Simulation summary

Compound, Space group, Case, Method, Remark, Result, measured
α-cristobalite silicon dioxide, P4_12_12, "(100) slab, film 5.0 angstroms in thickness", HSE06, -, E_vac − E_CBM 2.2 eV, SiO2 (phase not stated): electron affinity = 0.9 eV
Pb2SeTe, Pmc2_1, "(110) slab, film 6.4 angstroms in thickness", LDA, doubtful: it includes the strain energy of another functional's geometry, specific surface energy 0.2 J/m², -
Pd4Se4Te3S, P1, -, PET-OMAD-S (machine-learned potential), -, formation energy per atom -0.3 eV per atom, -
InGaN2, P3m1, "neutral Ga vacancy, under -1% of biaxial strain in the (0001) plane (on the ordered crystal's own axes), 36-atom cell", PBE, -, "avg. 1NN radial relaxation around the defect (+ outward, − inward) 0.325 Å; largest displacement of a host atom 0.341 Å", -
Zn3SSe2, Cmc21, "(100) surface, 17.6 Å film", revPBE, -, E_vac − E_CBM 3.4 eV, -
Ga3In2N5, C2, -, PET-MAD-S 1.6 (machine-learned potential), -, bulk modulus K 166 GPa, -
TiW4, Fmmm, -, PET-MAD-S 1.6 (machine-learned potential), -, volume per atom 16 Å³/atom, -
marcasite-type FeP2, Pnnm, "(010) surface, 16.9 Å film", PET-OMat-S (machine-learned potential), -, specific surface energy 1.7 J/m², -
rock-salt cesium chloride, Fm-3m, "(001) slab, film 3.5 angstroms in thickness", PBE, -, VBM depth below vacuum 5.6 eV, CsCl (Pm-3m): ionisation energy = 7.71 eV (photoelectric threshold)
Ta5Nb, P2/m, "(100) surface, 5.7 Å film", r²SCAN+D3(BJ)-ATM, doubtful, electronic density of states at the Fermi level N(EF) 1.083 states/eV per atom, -
CrLiRu2, Fm-3m, -, PBE, -, D(E) averaged from about 0.2 eV below to about 0.2 eV above EF 0.820 states/eV per atom; mean magnitude of the group velocity on the Fermi surface 3.454 10⁵ m/s, -
In2GaAl3P2N4, P1, -, HSE06@PBE, -, computed energy gap 2.3 eV, -
Ga5AlN6, P31m, -, MS2, -, computed largest energy gap near the Fermi level 2.226 eV; computed energy gap between occupied and unoccupied states 2.226 eV, -
AlAs4Ga3, P3m1, "(11-20) slab, film 8.0 angstroms in thickness", r²SCAN, -, E_vac − E_CBM 3.8 eV, -
cubic lithium sulphide, -, "(110) slab, film 4.0 angstroms in thickness", WC, -, VBM depth below vacuum 5.3 eV, -
Ge2SSe, P2_1/m, "atomically thin sheet, 1L", GLLB-SC, -, computed minimum direct band gap 2.410 eV, "bulk Ge2SSe (alloy, Pnma): smallest direct gap = 1.38 eV (polarised absorption and photoreflectance)"